Simulation summary

compound & space group & system & experiment & theory & remark & result \\
\hline
MgSe$_2$ & C2/m & (001) surface plane, 9.7 Å film & - & DFT (PBEsol) & - & electron affinity χ 4.42 eV \\
VCrIr6 & P-6m2 & - & - & hybrid DFT (HSE06) & - & N(E) within ~0.4 eV of E$_F$ 0.460 states/eV per atom \\
Ag$_2$GeS$_2$Te & Imm2 & (100) surface plane, 8.3 Å film & - & r2SCAN+SOC & doubtful: it includes the strain energy of another functional's geometry & surface energy σ 0.28 J/m^2 \\
CrRhPtPd & P4mm & Ti substituting for Cr, 1 in 8 & - & HSEsol & - & N(E) within ~0.4 eV of E$_F$ 0.511 states/eV per atom; spin polarization around the Fermi energy 0.81 %; total magnetization of the cell 2.302 μ_B; largest local magnetic moment (spin contribution) 3.012 μ_B \\
orthorhombic SnS & Pnma & $\mathrm{Co_{Sn}}$ defect, 1 in 16 & - & DFT (r2SCAN) & - & energy of substitution 1.01 eV \\
ThNF & R$\bar{3}$m & - & band gap = 3.0 eV (approximate experimental value) & DFT (r2SCAN) & - & theoretical E$_{gap}$ 2.58 eV \\
NbWMo2 & F-43m & (110) surface, 6.7 Å film & - & r2SCAN+SOC & - & surface energy σ 3.15 J/m^2 \\
Mo$_3$CsS$_3$ & P6$_3$/m & (0001) surface plane, 4.4 Å film & - & hybrid DFT (HSE06) & - & electron affinity χ 3.62 eV \\
Sn$_2$HfS$_4$Se$_2$ & C2/m & two-dimensional (2D) nanosheet, 2 layers & - & HSE12s & - & electron effective mass m* 0.60 mₑ \\
Cs4K3RbHg4Te4 & No. 16 & - & - & DFT (r2SCAN) & - & formation energy -0.91 eV per atom \\
AlSc$_3$As$_4$S$_{16}$ & I$\bar{4}$ & - & - & DFT (r2SCAN) & - & formation energy -0.72 eV per atom \\
SnZn$_2$GeS$_6$ & R3 & - & - & HSE06+D3 & - & formation energy referenced to the R$\bar{3}$ phases of ZnGeS$_3$ and ZnSnS$_3$ 7.166 meV/atom \\
Hf$_2$N$_2$O & I4/mmm & $\mathrm{As_{O}}$ defect, 1 in 5 & - & revPBE0 & doubtful & theoretical widest band gap in the vicinity of the Fermi level 1.470 eV; theoretical energy of the lowest unoccupied state relative to the highest occupied state 1.470 eV \\
Ti3Cu2 & I4/mmm & (110) surface, 6.5 Å film & - & BEEF-vdW & - & N(E) within ~0.2 eV of E$_F$ 1.065 states/eV per atom \\
CaRhBi & Pnma & (010) surface, 4.7 Å film & - & DFT (r2SCAN) & - & N(E) within ~0.2 eV of E$_F$ 0.483 states/eV per atom \\
GaPd$_5$P & P4/mmm & $\mathrm{Al_{Ga}}$ defect, 1 in 4 & - & BEEF-vdW & - & N(E) within ~0.4 eV of E$_F$ 0.208 states/eV per atom \\